Crystal & Symmetry & System & Theory & Remark & Result & expt. \\
\hline
AgBC₄N₄ & No. 215 & selenium dopant on a nitrogen site (SeN), substituted fraction x = 1/16 & DFT-PBEsol & - & substitution energy E_sub 3.02 eV & - \\
VPt₄Pd₂ & No. 12 & - & rev-vdW-DF2 & - & computed electronic band gap 0.00 eV & - \\
(010) CdZnSeTe surface & No. 9 & film 8.6 angstroms in thickness & DFT-PBEsol & - & surface formation energy 0.32 J/m² & - \\
Fe3CoPt4Ni6 & Pm & - & DFT-PBEsol & - & magnetization M 1.08 μ_B/atom & - \\
V3Ga2C & P4132 & Si substituting for Ga, 1 in 8 & r2SCAN+rVV10+SOC & - & substitution energy E_sub 0.02 eV & - \\
Ac2S2Te & P-3m1 & (11-20) surface, 7.3 Å film & DFT-HSE06 & - & computed minimum direct energy gap 2.340 eV & - \\
ScI₃ & No. 148 & 2D sheet, 1-layer slab & rVV10 & - & computed electronic band gap 1.97 eV & - \\
Si₃C₂Ge & No. 31 & neutral silicon-on-germanium antisite (SiGe), 24-atom supercell, referenced to the pure elements & DFT-r2SCAN & - & ΔEf -0.18 eV & - \\
MgMoO₄ & No. 63 & nitrogen dopant on an oxygen site (NO) (3-fold site), substituted fraction x = 1/24 & DSH & - & computed max. energy gap near EF 4.551 eV; computed HOMO-LUMO gap 4.551 eV; total magnetic moment per cell 1 μ_B; largest single-site spin moment (m_max) 0.684 μ_B & undoped MgMoO4 (C2/m): band gap = 4.97 eV (single crystal, optical absorption edge) \\
Mg₄Ni₃Cu & No. 12 & - & DFT-r2SCAN & - & lattice constant a 7.463 angstrom; unit-cell parameter b 4.291 angstrom; unit cell dimension c 7.466 angstrom; calculated density 4.974 g/cm³; average nearest-neighbour interatomic distance 2.609 angstrom; avg. distance from Ni to its 8 NNs 2.629 angstrom & - \\
Ta₂Ni₃Al & No. 194 & - & DFT-PBEsol & - & volume 13.0 Å³ per atom & - \\
Cs2ScAgF6 & Fm-3m & - & BEEF-vdW & - & enthalpy of formation -3.11 eV/atom & - \\
(101̄1) SrCu₂Se₂ surface & No. 164 & film 9.5 angstroms in thickness & TASK & - & electron affinity (EA) 1.37 eV & - \\
(010) alpha-OsP₄ surface & - & film 9.3 angstroms in thickness & r2SCAN+SOC & - & ionisation energy 5.56 eV & - \\
Ba₄PdSeI₂ & No. 10 & neutral vacant palladium site (VPd), 32 atoms per supercell & DFT-HSE06 & - & DOS within ~0.4 eV of EF 0.642 states/eV per atom & - \\
Al₂GeTe & No. 122 & - & PBEsol+D3 & - & reciprocal of the direction-averaged inverse hole effective mass 0.193 m_e & - \\
Cu3In2GaSe6 & C2 & Mn substituting for Cu (site 2 of 4), 1 in 6 & DFT-PBEsol & doubtful: the moment doesn't fit the electron count, so bands are partly filled on this k-mesh & total magnetic moment per cell 4.182 μ_B; largest single-site spin moment (m_max) 3.758 μ_B & - \\
In4HfSn2O12 & P1 & - & DFT-HSE06 & - & computed electronic band gap 3.33 eV & - \\
Fr4OCl2 & - & (100) film, about 14 Å thick (on the ordered crystal's own axes), with Cs for the outermost Fr & HISS+SOC & - & computed electronic band gap 1.86 eV & - \\
(100) ZrAg₂ surface & No. 139 & film 7.0 angstroms in thickness & r2SCAN+SOC & - & surface formation energy 1.72 J/m² & - \\
TlInBr3 & R3 & Hg substituting for In (site 2 of 2), 1 in 6 & AM05 & doubtful: it includes the strain energy of another functional's geometry & substitution energy E_sub 1.01 eV & - \\
In₂GaAlAs₄ & No. 38 & - & LAK & doubtful: it includes the strain energy of another functional's geometry & enthalpy of formation -0.46 eV/atom & - \\
Ti₃TaIn₂ & No. 164 & - & PBEsol+DMFT & - & largest long-lived d-shell local moment in the paramagnetic state 0.208 μ_B; highest instantaneous on-site magnetic moment of the d electrons 1.669 μ_B; effective mass enhancement 1.193 & - \\
Cu₂ZnHg₃B₂Se₈ & No. 5 & - & DFT-r2SCAN & - & enthalpy of formation -0.27 eV/atom & - \\
Ag₄TeO₅ & No. 87 & - & SevenNet-0 (machine-learned potential) & - & stiffness matrix element C44 22.39 GPa; ν (Hill average) 0.337; polycrystalline longitudinal elastic wave velocity vl 3.576 km/s; S-wave velocity of the polycrystalline material 1.773 km/s; Debye temperature derived from elastic moduli 242.3 K & - \\
(100) TiIrAl₂ surface & No. 119 & film 9.7 angstroms in thickness & vdW-DF-cx & - & electron work function 4.09 eV & - \\
TlCrOsO6 & P312 & (11-20) surface, 5.1 Å film & DFT-r2SCAN & doubtful: it includes the strain energy of another functional's geometry & surface formation energy 0.03 J/m² & - \\
(001) RuBiO₄ surface & No. 14 & film 7.3 angstroms in thickness & DFT-HSE06 & doubtful & electron affinity (EA) 5.19 eV & - \\
ZnGePAs & Cc & (010) surface, 11.8 Å film & DFT-HSE06 & - & ionisation energy 5.59 eV & - \\
BaAu & No. 62 & - & rMS-RPBEl & - & DOS within ~0.2 eV of EF 0.627 states/eV per atom & - \\
RaB₂SnO₆ & No. 148 & zirconium dopant on a tin site (ZrSn), substituted fraction x = 1/7 & r2SCAN+rVV10+SOC & doubtful: it includes the strain energy of another functional's geometry & substitution energy E_sub -5.68 eV & - \\
CdHg2Zn2S5 & R3m & (11-20) surface, 4.0 Å film & DFT-PBEsol & - & computed electronic band gap 1.89 eV & - \\